DFT results

We ran SevenNet-l3i5 (machine-learned potential) on SbBN₂ (P3m1) and found that its E_form is 0.33 eV atom⁻¹.

We ran PBEsol on Li6CuAl (P-6m2) and found that its theoretical Eg is 0.00 eV.

We ran r2SCAN on AgHgAsO₃ (Cc) and found that its electron band mass is 2.43 m₀.

We ran LDA on In₂B₄N₃P₃ (P3m1) (remark: doubtful: it includes the strain energy of another functional's geometry) and found that its E_form is 0.37 eV atom⁻¹.

When rhombohedral sodium niobium oxide (R3c) is calculated with PBEsol, the theoretical Eg is 2.69 eV. When NaNbO3 (Pbcm) is measured, the band gap is 3.78 eV (295 K, spectroscopic ellipsometry).

We ran PBE on NbVO₄ (Cmmm) (+2.25% biaxial strain parallel to (001)) (remark: not the ground state; doubtful) and found that its D(E) averaged from about 0.4 eV below to about 0.4 eV above EF is 0.674 states/eV per atom.

We ran PBE on Cu2Co3Ni3 (P-4m2) (remark: doubtful: it includes the strain energy of another functional's geometry) and found that its E_form is 0.12 eV atom⁻¹.

When silver arsenide (Pmm2) is calculated with LDA, the volume is 16.8 Å³/atom.

We ran TPSS on triiron nitride (P6₃22) (+2% biaxial strain parallel to (11-20)) and found that its D(E) averaged from about 0.2 eV below to about 0.2 eV above EF is 0.764 states/eV per atom, its spin polarization around the Fermi energy is -45.32 % and its largest local magnetic moment (spin contribution) is 2.131 μ_B. Experimentally, unstrained Fe3N (P6322) has an ordered moment of 2 μB (powder, for Fe, SQUID magnetometry).

We ran PBE0@PBE on Si₃CO₈ (C2) (-1.5% biaxial strain parallel to (001)) and found that its theoretical Eg is 8.74 eV.

When BaSnS2 (P21/c) is calculated with r2SCAN, the theoretical minimum vertical band gap is 2.077 eV. As measured, BaSnS2 (P21/c) has a band gap of 2.4 eV (monoclinic).

When ilmenite (TiFeO₃) (uniaxial [0001] strain of +1%) is calculated with PBEsol, the unit cell dimension a is 5.011 angstrom, the unit-cell parameter c is 14.01 angstrom, the theoretical density is 4.963 g cm⁻³, the average nearest-neighbor distance is 1.922 angstrom, the smallest first-neighbour distance of oxygen is 1.895 angstrom and the longest O bond length in the first coordination shell is 2.126 angstrom. Experimentally, unstrained TiFeO3 (E2_2, R-3) has a = 5.09, c = 14.06 Å. Experimentally, unstrained TiFeO3 (ilmenite, R-3) has a density of 4.7 g/cm³ (specific gravity).

When TiPtSi (Pnma) (+1.6% biaxial strain in (001), no Poisson relaxation) is calculated with PBE, the E(ε) − E(0) is 9.653 meV atom⁻¹ and the mean biaxial stress (tension positive) is 6.191 GPa.

When Zr₃S₅Se (P3m1) is calculated with PBE+D3(BJ) (remark: doubtful), the volume is 22.2 Å³/atom.

We ran PBE on Zn3STe2 (C222) (+2.4% biaxial strain in the (001) plane) and found that its electron band mass is 0.09 m₀.

When AlBP₂ (P3m1) is calculated with PET-OMat-S+D3(BJ) (machine-learned potential), the volume is 15.6 Å³/atom.

When lead indium niobate (Amm2) (-1% biaxial strain parallel to (100)) is calculated with revPBE, the theoretical Eg is 2.82 eV.

We ran r2SCAN on cupric bromide (C2/m) (at p = 3 GPa) and found that its D(E) averaged from about 0.2 eV below to about 0.2 eV above EF is 0.843 states/eV per atom and its mean carrier speed at the Fermi energy is 2.978 10⁵ m/s.

We ran RPBE on Pb₂ZnSTe₂ (P3m1) and found that its theoretical minimum vertical band gap is 1.115 eV.

When Zn6SSe5 (Cm) is calculated with PET-OMAD-S+D3(BJ) (machine-learned potential), the E_form is -0.64 eV atom⁻¹.

We ran PBE+D3(BJ) on W₂Mo₂S₇Se (Cm) (-1.2% biaxial strain parallel to (100)) (remark: doubtful) and found that its electron band mass is 0.50 m₀.

We ran PBEsol on Al₄P₃As (Pm) and found that its bulk elastic modulus is 83 GPa.

When hexagonal Pd2Ge (P-62m) is calculated with PBEsol, the unit cell dimension a is 6.702 angstrom, the unit-cell parameter c is 3.406 angstrom, the theoretical density is 10.73 g cm⁻³, the average nearest-neighbor distance is 2.521 angstrom, the smallest first-neighbour distance of germanium is 2.471 angstrom and the longest Ge bond length in the first coordination shell is 2.680 angstrom. As measured, it has a = 6.712, c = 3.408 Å (Fe2P type) and a density of 10.69 g/cm³ (Fe2P type, X-ray density).

We ran r2SCAN on cubic CsO₄Cl and found that its volume is 20.4 Å³/atom. Measurements on it find a volume of 21.01 Å³/atom (diffraction).